## CrO2·H2O (P1)
DFT (r2SCAN) results
maximum magnetic moment on an individual atom: 2.33 μB
volume magnetization μ_0M: 0.00 T
ferromagnetic stabilization energy relative to the lowest competing magnetic order: -2 meV per magnetic atom

## LuSCl (Pmmn)
DFT (PBE) results
formation energy per atom: -2.15 eV atom⁻¹

## Re3SiAs6 (Fmm2)
hybrid DFT (HSE06) results
theoretical bandgap energy: 1.48 eV

## Rb2LaSbSe4 (Cm)
hybrid DFT (HSE06) results
theoretical bandgap energy: 1.04 eV

## SrPa2O6 (C2/c)
DFT (r2SCAN) results
ρ: 8.74 g/cc
energy relative to the most stable decomposition products: -99 meV atom⁻¹
cohesive energy (E_coh): 7.35 eV atom⁻¹

## La2Th5O13 (R-3m)
DFT (PBE) results
V/N: 15.2 Å³/atom

## Ba2Sr3Mn5O15 (P4/mmm)
r2SCAN+U results
ρ: 6.16 g/cc
energy relative to the most stable decomposition products: 86 meV atom⁻¹

## K3Bi2Cl9 (P321)
r2SCAN+rVV10 results
V/N: 32.3 Å³/atom

## Ac2VReO6 (Fm-3m)
DFT (r2SCAN) results
theoretical smallest direct band-gap energy E_g,dir: 0.78 eV

## NbCo3B2 (P6/mmm)
DFT (r2SCAN) results
elastic shear modulus: 176 GPa
modulus of elasticity in tension: 439 GPa

## Ta4NbB5 (Cmcm)
DFT (PBE) results
magnetic moment per atom: 0.00 μB per atom

## Li3La3Sb4 (I-43d)
r2SCAN+rVV10 results
ρ: 6.12 g/cc
cohesive energy (E_coh): 3.92 eV atom⁻¹

## SrCaSn (Pnma)
HSE06 with spin-orbit coupling results
offset of the smallest direct gap above the band gap from the HSE06 hybrid functional with spin-orbit interaction: 0.00 eV

## LiSrGdTe3 (Cmcm)
DFT (PBE) results
ρ: 5.56 g/cc
energy relative to the most stable decomposition products: 18 meV atom⁻¹
cohesive energy (E_coh): 3.80 eV atom⁻¹

## MgHfN2 (R-3m)
DFT (PBE) results
magnetic moment per atom: 0.00 μB per atom

## tetragonal KN3
DFT (r2SCAN) results
V/N: 16.3 Å³/atom
experimental value: volume 16.62 Å³/atom (diffraction)

## TmLuS3 (R3)
DFT (r2SCAN) results
ρ: 5.87 g/cc
energy relative to the most stable decomposition products: 17 meV atom⁻¹

## Tl2ZnF8 (C2/m)
hybrid DFT (HSE06) results
theoretical bandgap energy: 3.13 eV

## SrAlAsS (P3m1)
hybrid DFT (HSE06) results
formation energy per atom: -1.32 eV atom⁻¹

## LiInMo4S8 (F-43m)
DFT (r2SCAN) results
magnetic moment per atom: 0.00 μB per atom

## Cs2Ag2HfS4 (C222)
hybrid DFT (HSE06) results
theoretical bandgap energy: 3.16 eV

## Be2MnF6 (I-42m)
DFT (PBE) results
V/N: 22.6 Å³/atom

## Ba2FeTaO6 (Cmmm)
r2SCAN+U results
V/N: 13.5 Å³/atom

## Rb2LiVCl6 (R-3m)
r2SCAN+U results
ρ: 2.92 g/cc
energy relative to the most stable decomposition products: -14 meV atom⁻¹